Calculated properties

α-quartz SiO2 [P3_221], N replacing O, 5.56% N doping; PBEsol; computed largest energy gap near the Fermi level 4.100 eV; computed E_LUMO − E_HOMO 0.747 eV; vs measured: undoped SiO2 (quartz, P3121): band gap 9.0 eV (approximate)
Li2NbAsO6 [R3]; PBE; computed largest energy gap near the Fermi level 2.821 eV; computed E_LUMO − E_HOMO 2.821 eV
ordered ZrSi0.5Ge0.5O4 [C2]; r2SCAN; computed largest energy gap near the Fermi level 4.659 eV; computed E_LUMO − E_HOMO 4.659 eV
α-PbO2 [Pbcn], neutral Pb vacancy, 24-atom cell; PBE0; computed largest energy gap near the Fermi level 1.268 eV; computed E_LUMO − E_HOMO 1.268 eV; total spin moment ms of the cell 4 μB; largest on-site spin moment 0.859 μB; vs measured: undoped PbO2 (β, P42/mnm): optical gap 1.7 eV
HfSnO4 [Cmmm], biaxial ε∥ = +1.6% on (100) ≡ {110}_tet; LDA; computed largest energy gap near the Fermi level 1.847 eV; computed E_LUMO − E_HOMO 1.847 eV
Mg2ZnO3 [P-3m1]; PBEsol0; computed largest energy gap near the Fermi level 5.311 eV; computed E_LUMO − E_HOMO 5.311 eV
ScGaAlN3 [P3m1], Cd replacing Ga (site 2 of 2), 1/6 substitution; LDA; computed largest energy gap near the Fermi level 2.233 eV; computed E_LUMO − E_HOMO 0.000 eV
Cd2HgSSe2 [Imm2]; revTPSS; computed largest energy gap near the Fermi level 0.341 eV; computed E_LUMO − E_HOMO 0.341 eV
Hf3N4 [I41/amd]; HSEsol; computed largest energy gap near the Fermi level 1.809 eV; computed E_LUMO − E_HOMO 1.809 eV; vs measured: Hf3N4 (cubic Th3P4 type, I-43d): band gap 1.8 eV (nearly direct; spectroscopy combined with theory, soft X-ray spectroscopy)
SnGe2N4 [Pm]; WC; computed largest energy gap near the Fermi level 0.795 eV; computed E_LUMO − E_HOMO 0.795 eV
rutile HfO2 [P42/mnm], neutral O interstitial, 24-atom cell; HSE06@PBE; computed largest energy gap near the Fermi level 6.059 eV; computed E_LUMO − E_HOMO 6.059 eV; vs measured: undoped HfO2 (phase not stated): band gap 5.8 eV (approximate)
thenardite (Na2SO4), neutral S-site vacancy, calculated in a cell of 28 atoms; HSE06@PBE (remark: doubtful); computed largest energy gap near the Fermi level 3.112 eV
AgCuBr2 [R3m], Hg replacing Ag, 1/7 substitution; PBE+D4; computed largest energy gap near the Fermi level 0.982 eV; computed E_LUMO − E_HOMO 0.000 eV
Ge7Si5 [C2], Ga substituting for Si (next to 2 Ge and 2 Si), 20% Ga; r2SCAN; computed largest energy gap near the Fermi level 0.616 eV; computed E_LUMO − E_HOMO 0.000 eV
tetragonal WO3 [P4/ncc], Mo substituting for W, 1 in 8; HSE06@PBE (remark: doubtful: the cells may differ in a second way, such as a distortion that only some of them made, so their differences needn't come from the stated change); computed largest energy gap near the Fermi level 2.977 eV; computed E_LUMO − E_HOMO 2.977 eV; vs measured: undoped WO3 (phase not stated): band gap 2.8 eV (indirect, approximate)
Mo2SeTe3 [P3m1]; LDA; computed largest energy gap near the Fermi level 0.532 eV; computed E_LUMO − E_HOMO 0.532 eV
SiGe [R-3m]; r2SCAN; computed largest energy gap near the Fermi level 0.629 eV; computed E_LUMO − E_HOMO 0.629 eV; vs measured: Si0.5Ge0.5 (alloy, amorphous): optical gap 1.45 eV (film, hydrogenated a-Si,Ge:H, about 50 at.% Ge, glow discharge, Tauc plot)
alpha-Si3N4, neutral native N interstitial, calculated in a cell of 28 atoms; HSEsol; computed largest energy gap near the Fermi level 2.322 eV; computed E_LUMO − E_HOMO 2.145 eV; total spin moment ms of the cell 1 μB; largest on-site spin moment 0.383 μB; vs measured: undoped Si3N4 (P31c): optical gap 5.6 eV (powder, diffuse reflectance edge)
α-LiAlO2, F replacing O, -0.75% (0001) biaxial strain ({111} of the parent cubic lattice), 1 out of 14 replaced; PBEsol; computed largest energy gap near the Fermi level 4.823 eV; computed E_LUMO − E_HOMO 0.000 eV
HfSSe [P3m1], Cl replacing Se, 1/9 substitution; r2SCAN; computed largest energy gap near the Fermi level 1.162 eV; computed E_LUMO − E_HOMO 0.000 eV
InBr [Cmcm]; PBEsol; computed largest energy gap near the Fermi level 1.257 eV; computed E_LUMO − E_HOMO 1.257 eV; vs measured: band gap 2.13 eV (an indirect exciton gap, at 2 K, by wavelength-modulated absorption, on a single crystal)
Pb3S2Te [P-3m1]; PBE; computed largest energy gap near the Fermi level 0.591 eV; computed E_LUMO − E_HOMO 0.591 eV
GaAlNP [P3m1], +2% biaxial strain in the (0001) plane, indexed on the ordered cell; mBJ; computed largest energy gap near the Fermi level 0.337 eV; computed E_LUMO − E_HOMO 0.337 eV
Mg2SSe [C2/m], P substituting for S, under -2.4% of biaxial strain in the (11-20) plane ({110} on the underlying cubic axes), 1 in 9; PBEsol (remark: doubtful: the moment doesn't fit the electron count, so bands are partly filled on this k-mesh); computed largest energy gap near the Fermi level 1.454 eV; computed E_LUMO − E_HOMO 0.000 eV
Sc3PO7 [R3m], F replacing O (4-fold site), 3.57% F doping; PBE; computed largest energy gap near the Fermi level 4.649 eV; computed E_LUMO − E_HOMO 0.000 eV
In4GaAlP6 [Pm]; SCAN; computed largest energy gap near the Fermi level 1.139 eV; computed E_LUMO − E_HOMO 1.139 eV
ordered In1.5Al0.5O3 [R3], Hg replacing In (site 3 of 3), 1/12 substitution; optB88-vdW; computed largest energy gap near the Fermi level 1.387 eV; computed E_LUMO − E_HOMO 0.000 eV
Al3AsSb2 [P3m1]; PBE0; computed largest energy gap near the Fermi level 1.598 eV; computed E_LUMO − E_HOMO 1.598 eV
ordered ZnSnP1.5As0.5 [C2], biaxial ε∥ = -1% on (010) ≡ {100}_tet; PBEsol; computed largest energy gap near the Fermi level 0.570 eV; computed E_LUMO − E_HOMO 0.570 eV
GaAl5P6 [Cm]; PBEsol+D3(BJ); computed largest energy gap near the Fermi level 1.736 eV; computed E_LUMO − E_HOMO 1.736 eV
Ge3Sc6Sb6As2Te19 [P31m], large pair separation; r2SCAN; computed largest energy gap near the Fermi level 0.279 eV; computed E_LUMO − E_HOMO 0.000 eV
Ga3AlO6 [Cm], N substituting for O (site 3 of 6), 4.17% N; r2SCAN; computed largest energy gap near the Fermi level 2.124 eV; computed E_LUMO − E_HOMO 1.064 eV; vs measured: Al0.5Ga1.5O3 (alloy, monoclinic beta, C2/m): band gap 5.15 eV (film, XPS energy loss onset)